* HgCl (dimercury dichloride) (No. 139): HSE06 theoretical band gap 3.40 eV; vs experimental value: band gap = 3.5 eV
* LiGaSi2N4 (No. 31): HSE06 theoretical band gap 5.21 eV
* TiNbC2 (No. 141): r²SCAN theoretical band gap 0.00 eV
* LiCoPO4 (Cmcm): PBE theoretical band gap 0.41 eV; vs experimental value: LiCoPO4 (Pnma): optical gap = 4.6 eV (powder, main absorption edge in diffuse reflectance)
* Fe3O(BO3)2 (No. 2): r2SCAN+U theoretical band gap 1.60 eV
* Ac2NiO4 (No. 139): r2SCAN+U+rVV10 theoretical band gap 2.05 eV
* BeIF (No. 20): HSE06+D3 theoretical band gap 5.74 eV
* NiSO3·5H2O (No. 1): r2SCAN+rVV10 theoretical band gap 3.03 eV